Simulation summary

MgLa$_{2}$TiO$_{6}$ [C2/m], under uniaxial strain of -1.2% in the [001] direction
functional: r2SCAN meta-GGA
lowest ω$_{opt}$(Γ) (< 0 if imaginary): 82.88 1/cm
average high-frequency dielectric constant: 4.846
static refractive index n(0) averaged over directions: 2.201

Li3Zn [P63/mmc]
functional: r2SCAN meta-GGA
phonon contribution to the basal-plane electrical resistivity at 300 K: 18.86 micro-ohm cm
ρ$_{ph}$(300 K) along c: 14.96 micro-ohm cm
λ: 0.558
300 K electron mean free path: 7.011 nm

HfVSn [I4/mmm]
functional: DFT-LDA
DOS near E$_{F}$ (about ±0.4 eV): 0.723 states/eV per atom

La$_{2}$MnCoSi$_{6}$ [Amm2], under biaxial strain of -2.25% in the (001) plane
functional: HSE06 hybrid DFT
mean atomic volume: 16.3 Å³/atom

Si$_{2}$CGe [P3m1], under biaxial strain of +1.6% in the (0001) plane
functional: PET-OMat-S (machine-learned potential)
strain energy: 3.691 meV/atom
⟨σ$_{∥}$⟩ (tension positive): 2.397 GPa

K$_{2}$PtS$_{2}$ [Cmc2$_{1}$], at 2 gigapascals
functional: r2SCAN meta-GGA
static relative permittivity: 7.6

IrGa2 [Immm], on the lattice of IrAl2
functional: r2SCAN meta-GGA
λ: 0.821
300 K electron mean free path: 6.224 nm

Ta8In [I4/mmm]
functional: r2SCAN+SOC
mean atomic volume: 18.4 Å³/atom

Rb2Cu2SeTe [P-6m2]
functional: PET-MAD-S 1.6 (machine-learned potential)
remark: without LO-TO splitting
highest-frequency Γ mode without LO–TO splitting: 207 1/cm

LaCo$_{2}$Ge$_{2}$ [I4/mmm]
functional: HSE06 hybrid DFT
remark: without LO-TO splitting
highest-frequency Γ mode without LO–TO splitting: 293 1/cm

half-Heusler VRuSb
functional: PET-OMat-S (machine-learned potential)
Voigt–Reuss–Hill shear modulus: 38.08 GPa
Young's modulus (Voigt–Reuss–Hill average): 105.6 GPa
C$_{11}$: 214.7 GPa
C$_{12}$: 126.0 GPa
C$_{44}$: 34.39 GPa
ν$_{H}$: 0.387

Y$_{2}$ScN$_{2}$ [Cm]
functional: HSE06 hybrid DFT
DOS near E$_{F}$ (about ±0.4 eV): 0.271 states/eV per atom
enthalpy of mixing ΔH$_{mix}$ from the P$\bar{3}$m1 end members Sc$_{3}$N$_{2}$ and Y$_{3}$N$_{2}$: 58.66 meV/atom

MgVO$_{3}$ [Cmcm], under biaxial strain of -0.8% in the (100) plane
functional: HSE06 hybrid DFT
largest atomic spin magnetic moment: 0.780 μB
strain energy: 1.595 meV/atom
⟨σ$_{∥}$⟩ (tension positive): -2.329 GPa

Ba$_{2}$SrCd$_{2}$ [P$\bar{3}$m1]
functional: HISS+SOC
DOS near E$_{F}$ (about ±0.2 eV): 0.952 states/eV per atom

Ni$_{5}$Cd [P4/mmm]
functional: r2SCAN meta-GGA
lowest ω$_{opt}$(Γ) (< 0 if imaginary): 89.66 1/cm

15R-ZnS, under biaxial strain of +3% in the (0001) plane
functional: PET-MAD-S 1.6 (machine-learned potential)
remark: doubtful: a label or description may not fit the structure that was computed
isotropic average of the lattice thermal conductivity tensor at 300 K: 22.31 W/mK
lattice thermal conductivity κ$_{⊥}$ (normal to c) at 300 K: 23.87 W/mK
c-axis lattice thermal conductivity at 300 K: 19.20 W/mK
average κ$_{L}$ at 300 K (isotopically pure): 23.52 W/mK
measured: unstrained ZnS (F-43m): thermal conductivity 27 W/(m K) (300 K); unstrained ZnS (phase not stated): thermal conductivity 27 W/(m K) (grade ZnS(m)); unstrained ZnS (wurtzite, P63mc): thermal conductivity 27 W/(m K) (in the basal plane)

ZrInSn [Cmcm]
functional: r2SCAN+SOC
calculated bandgap energy: 0.00 eV

Li$_{2}$GeS$_{3}$ [Cc]
functional: r2SCAN meta-GGA
remark: doubtful
m$_{h}$* (harmonic average over directions): 0.873 m0

Cr3Si-type Nb$_{3}$Pt
functional: LAK
ΔH$_{f}$: -0.49 eV/atom

zinc-blende AlAs [F-43m]
functional: DFT (PBEsol)
mean atomic volume: 22.9 Å³/atom
measured: volume 22.67 Å³/atom (diffraction)

TiTaAgAl [Pmmm]
functional: PET-MAD-S 1.6 (machine-learned potential)
Voigt–Reuss–Hill shear modulus: 62.30 GPa
Young's modulus (Voigt–Reuss–Hill average): 161.4 GPa
ν$_{H}$: 0.296
isotropic aggregate V$_{P}$: 4.849 km/s
transverse elastic wave velocity in the polycrystal: 2.612 km/s
Θ$_{D}$ (elastic): 340.8 K

CaCu [R$\bar{3}$m]
functional: rev-vdW-DF2
remark: doubtful
⟨v$_{F}$⟩: 4.882 10⁵ m/s

Ga2Al3N5 [Imm2], at 20 GPa
functional: DFT (PBEsol)
calculated bandgap energy: 3.19 eV
measured: Ga2Al3N5 (alloy, P63mc): band gap 5.0 eV (film, 10 K, band-edge photoluminescence peak)

Co2HfSi2 [Fmmm]
functional: DFT (PBEsol)
remark: doubtful: it relaxed to a cell whose proportions differ from the given one's by over 8%
mean atomic volume: 13.0 Å³/atom